## NaAu3ZrTe4 (P-42m, tetragonal), under biaxial strain of -2.4% in the (100) plane
DFT-HSE06 results
volume: 30.0 Å³/atom

## La6In2SnGe (F222)
DFT-HSE06 results
volume: 31.4 Å³/atom

## Ta2Co (I4/mcm, tetragonal), under biaxial strain of +1% in the (110) plane
DFT-r2SCAN results
volume: 15.5 Å³/atom
lab value: unstrained Ta2Co (I4/mcm): volume 15.49 Å³/atom (diffraction)

## Rb2ScSbSe4 (P2/m, monoclinic)
DFT-PBEsol results
remark: without LO-TO splitting
highest zone-center phonon frequency: 234 cm-1

## MgZnC (P42/mmc, tetragonal)
vdW-DF3-opt1 results
volume: 12.2 Å³/atom

## Lu2ZnGe2 (Immm), on the lattice of Lu2ZnSi2
optPBE-vdW results
density of states within about 0.2 eV of the Fermi level: 0.617 states/eV per atom

## NaSrSb (P63/mmc), +1% uniaxial strain along [1-100]
TPSSh results
calculated band gap: 0.33 eV

## Pd7Hg (Fm-3m)
GFN1-xTB (tight binding) results
lowest optical phonon at the zone centre (negative if imaginary): 54.91 cm⁻¹

## Tm2PdPtBi2 (P-4m2, tetragonal)
DFT-r2SCAN results
spin polarisation near the Fermi level: -79.74 %
largest spin moment on one atom: 1.696 μB

## KNiAu3C6N6 (P312, trigonal)
DFT (LDA) results
largest spin moment on one atom: 1.562 μB

## La3Cu4Sn4 (I-43m, cubic), cell parameters taken from La3Cu4Ga4
DFT (LDA) results
density of states within about 0.4 eV of the Fermi level: 0.596 states/eV per atom

## Ni5Cu7 (Cmmm, orthorhombic)
DFT (LDA) results
remark: doubtful: it includes the strain energy of another functional's geometry
formation energy: 0.02 eV/atom

## ordered AgGaSe1.5S0.5 (Fmm2, orthorhombic), cell parameters taken from In2Ga2Se3S
DFT-r2SCAN results
remark: doubtful: the cells may differ in a second way, such as a distortion that only some of them made, so their differences needn't come from the stated change
hole mass (harmonic mean over directions): 0.970 m_e

## CrNiGe (P63/mmc, hexagonal)
mBEEF results
remark: not the ground state
density of states within about 0.2 eV of the Fermi level: 0.423 states/eV per atom
spin polarisation near the Fermi level: 21.31 %
largest spin moment on one atom: 3.302 μB

## Pb7S3SeTe3 (R3m, rhombohedral), under biaxial strain of -1.5% in the (10-10) plane
SevenNet-0 (machine-learned potential) results
volume: 30.5 Å³/atom

## Mg2Pb3S4Se (Imm2, orthorhombic)
DFT-r2SCAN results
mean electron effective mass: 0.86 m_e